First-principles data

Crystal & Symmetry & Method & Volume per atom [Å3/atom] & experiment \\
\hline
Sr4TiTa3O12 & P4/mmm & r2SCAN meta-GGA & 13 & - \\
K₂Ag₂Au & Immm, #71 & r2SCAN meta-GGA & 28 & - \\
CsTlZrTe3 & P21/c & r2SCAN meta-GGA & 39 & - \\
Zr₇I₆Br₈ & R3, #146 & r2SCAN meta-GGA & 30 & - \\
Ti₄Mo₃ & R-3, #148 & r2SCAN meta-GGA & 16 & - \\
tantalum dioxide bromide & P4/mmm, #123 & r2SCAN meta-GGA & 21 & - \\
Cs₂WOF₆ & Cc, #9 & HSE06 hybrid DFT & 21 & - \\
Y₃N₂F₂ & Cmcm, #63 & r2SCAN+D4 & 15 & - \\
PaFeSb & F-43m, #216 & r2SCAN meta-GGA & 21 & - \\
BP₄O₇N₃ & Cc, #9 & r2SCAN meta-GGA & 12 & - \\
Fe₃Ag₂Au₃ & P4/mmm, #123 & r2SCAN meta-GGA & 15 & - \\
Y4C3 & I-43d & r2SCAN meta-GGA & 17 & - \\
AlTiSbO₆ & P4₂nm, #102 & r2SCAN+U & 10 & - \\
copper dialuminide & P4/mmm, #123 & r2SCAN+rVV10 & 15 & CuAl2 (I4/mcm): volume 14.96 Å³/atom (diffraction) \\
TiTa3Al3 & P-6m2 & r2SCAN meta-GGA & 17 & - \\
ScTi4N5 & C2/m & r2SCAN meta-GGA & 10 & - \\